Compound	Space group	Case	Theory	Remark	Result	experiment
InGaN2 (indium gallium nitride)	P3m1	-	r²SCAN	-	average volume per atom 13.5 Å³ per atom	-
Mg1 Pb1 S1 Se1	Pmm2	-	PBE	-	average volume per atom 26.5 Å³ per atom	-
MoS2	-	sheet	LDA	-	ionization potential 6.04 eV	-
Hf2CS MAX phase	-	-	optB86b-vdW	doubtful: it includes the strain energy of another functional's geometry	ΔH_f -1.50 eV per atom	-
Ga3InO6 (gallium indium oxide)	R3	-	PW91	doubtful: it includes the strain energy of another functional's geometry	ΔH_f -1.76 eV per atom	-
Zr-Al compound Zr3Al	Pm-3n	-	r²SCAN	-	isotropic Poisson ratio (VRH) 0.284; longitudinal wave velocity of the polycrystalline aggregate 5.364 km/s; S-wave velocity of the polycrystalline material 2.946 km/s; Debye temperature from elastic constants 352.8 K	-
W2TiVO8 (tungsten titanium vanadium oxide)	Pmmm	-	PBE	doubtful: the cells may be in different spin or electronic states, so their differences needn't come from the stated change	shortest center-to-vertex distance in the V coordination polyhedron 1.980 angstrom	-
Ca2ScTaO6 (calcium scandium tantalum oxide)	I4/m	-	PBE	-	calculated band gap E_g 3.61 eV	-
ScTiAl2O6 (scandium titanium aluminum oxide)	P-3m1	-	PET-OMat-S (machine-learned potential)	without LO-TO splitting	top zone-centre optical mode 796 cm^-1	-
zinc-blende GaN	F-43m	+3% biaxial strain in the (001) plane	GFN1-xTB (tight binding)	-	average volume per atom 13.3 Å³ per atom	unstrained GaN (P63mc): volume = 11.52 Å³/atom (diffraction)
Fe-Pt-Ni compound FePt2Ni	P4/mmm	ε_[001] = +1.2%, uniaxial	PBE	-	density of states N(E) averaged over approximately E_F ± 0.2 eV 1.095 states/eV per atom; avg. Fermi velocity v_F 3.524 10⁵ m/s; spin polarization around the Fermi energy -46.94 %; maximum spin magnetic moment on a single atom 2.963 μ_B; elastic strain energy 1.138 meV atom⁻¹; σ_uniaxial (tensile > 0) 2.288 GPa	-
Li2VO2 (lithium vanadium oxide)	C2/m	-	PBEsol	-	ΔH_f -1.80 eV per atom	-
KMnH3 (potassium manganese hydride)	Pm-3m	antiferromagnetic order between adjacent (001) planes	PBE	doubtful: it includes the strain energy of another functional's geometry	energy relative to the FM-initialized state -54.14 meV per Mn atom	-
Ge3 P4	I-43d	-	SevenNet-l3i5 (machine-learned potential)	-	ΔH_f 0.16 eV per atom	-
ThTiB4 (thorium titanium boride)	Cmmm	cell parameters taken from ThVB4	LAK	-	density of states N(E) averaged over approximately E_F ± 0.4 eV 0.281 states/eV per atom	-
C1 N4 Nb4 Ta1	P3m1	[11-20], [0001] shear strain component = +2.25%	PBE	-	density of states N(E) averaged over approximately E_F ± 0.2 eV 0.308 states/eV per atom; elastic strain energy 3.187 meV atom⁻¹; shear component of the stress tensor 4.105 GPa	-
YScN2 (yttrium scandium nitride)	P4/mmm	+1.6% axial strain along [110] at fixed cross-section	PET-MAD-S 1.6 (machine-learned potential)	without LO-TO splitting	top zone-centre optical mode 513 cm^-1	-
Ru	-	at p = 8 GPa	revTPSS	-	density of states N(E) averaged over approximately E_F ± 0.2 eV 0.751 states/eV per atom; avg. Fermi velocity v_F 7.120 10⁵ m/s	-
Cd3 S1 Te5 Zn3	P3m1	-	Stillinger-Weber (force field)	-	C44 19.40 GPa; isotropic Poisson ratio (VRH) 0.307; longitudinal wave velocity of the polycrystalline aggregate 3.736 km/s; S-wave velocity of the polycrystalline material 1.972 km/s; Debye temperature from elastic constants 212.4 K	-
C1 Ga1 Ge1 V1	R3m	-	revPBE	-	magnetization M 0.11 Bohr magnetons per atom	-
Ta-Nb-Ga compound Ta3Nb3Ga2	Pmm2	ε_[100] = -1%, uniaxial	PBEsol	-	average volume per atom 16.8 Å³ per atom	-
CdBr2 (cadmium bromide)	-	two-dimensional crystal	PBE	-	E_vac − E_CBM 4.05 eV	-
ScGaO3 (scandium gallium oxide)	Cm	cell parameters taken from ScAlO3	r²SCAN	-	softest optical mode frequency at q = 0 (negative if unstable) 66.02 cm^-1; ⟨ε_∞⟩ 4.129; direction-averaged n(0) 2.032	-
Pb2MgSSe2	Immm	+1% biaxial strain in the (010) plane	PBE	-	elastic strain energy 2.307 meV atom⁻¹; direction-averaged in-plane stress σ_ip (positive for tension) 1.266 GPa	-